Computed values

barium lanthanum oxide BaLa₂O₄ [Fd3̄m, cubic], Rb atom occupying a Ba lattice site (Rb_Ba), 1 in every 4 substituted
functional: GGA-PBEsol
remark: doubtful: the moment doesn't fit the electron count, so bands are partly filled on this k-mesh
calculated largest spacing between adjacent energy levels near the Fermi level: 3.561 eV
calculated energy of the lowest unoccupied state relative to the highest occupied state: 0.000 eV

MgZn₃S₂Te₂ [Pm, monoclinic], neutral Te vacancy (V_Te) (next to 1 Mg and 3 Zn), supercell size: 32 atoms
functional: GGA-PBEsol
calculated largest spacing between adjacent energy levels near the Fermi level: 1.244 eV
calculated energy of the lowest unoccupied state relative to the highest occupied state: 1.244 eV

zinc indium fluoride ZnInF₅ [C2/c, monoclinic]
functional: HISS
calculated largest spacing between adjacent energy levels near the Fermi level: 6.677 eV
calculated energy of the lowest unoccupied state relative to the highest occupied state: 6.677 eV

cubic hafnium(IV) nitride [I4̄3d, cubic], Li atom occupying a Hf lattice site (Li_Hf), 1 in every 12 substituted
functional: HSE
calculated largest spacing between adjacent energy levels near the Fermi level: 2.070 eV
calculated energy of the lowest unoccupied state relative to the highest occupied state: 0.000 eV
experiment: undoped Hf3N4 (I-43d): band gap 1.8 eV (at an unstated temperature, by x-ray absorption and emission)

Al3As2Sb [Pmn21]
functional: optB88-vdW
calculated largest spacing between adjacent energy levels near the Fermi level: 0.789 eV
calculated energy of the lowest unoccupied state relative to the highest occupied state: 0.789 eV

strontium magnesium titanium oxide SrMg₂Ti₂O₇ [Imm2, orthorhombic]
functional: HSE
calculated largest spacing between adjacent energy levels near the Fermi level: 3.772 eV
calculated energy of the lowest unoccupied state relative to the highest occupied state: 3.772 eV

Ge2Si3 [Imma], neutral Si interstitial, 50-atom cell
functional: HSE
calculated largest spacing between adjacent energy levels near the Fermi level: 0.815 eV
calculated energy of the lowest unoccupied state relative to the highest occupied state: 0.000 eV

ordered Sn₀.₁₂₅Si₀.₈₇₅C [C2, monoclinic], Ge atom occupying a C lattice site (Ge_C) (site 1 of 4), 1 in every 24 substituted
functional: DD-PBE0
calculated largest spacing between adjacent energy levels near the Fermi level: 1.731 eV
calculated energy of the lowest unoccupied state relative to the highest occupied state: 1.731 eV

Sr₂AgO₂Br [R3̄m, rhombohedral]
functional: CAM-B3LYP
calculated largest spacing between adjacent energy levels near the Fermi level: 7.332 eV
calculated energy of the lowest unoccupied state relative to the highest occupied state: 7.332 eV

Ga5AlN5As [P3]
functional: r²SCAN
calculated largest spacing between adjacent energy levels near the Fermi level: 1.770 eV
calculated energy of the lowest unoccupied state relative to the highest occupied state: 1.770 eV

chalcopyrite MgSiAs2 [I-42d], Cr substituting for Si, 1 in 16
functional: ωB97X
calculated largest spacing between adjacent energy levels near the Fermi level: 5.344 eV
calculated energy of the lowest unoccupied state relative to the highest occupied state: 5.344 eV
total spin moment m_s of the cell: 2 μ_B
maximum site-projected spin moment: 2.940 μ_B
experiment: undoped MgSiAs2 (I-42d): band gap 1.83 eV

3R β-CuCNS, Al atom occupying a Cu lattice site (Al_Cu), 1 in every 8 substituted
functional: SCAN+rVV10
calculated largest spacing between adjacent energy levels near the Fermi level: 0.893 eV
calculated energy of the lowest unoccupied state relative to the highest occupied state: 0.893 eV
experiment: CuCNS (β, R3m): optical gap 3.6 eV (p-type, absorption edge at 345 nm, diffuse reflectance)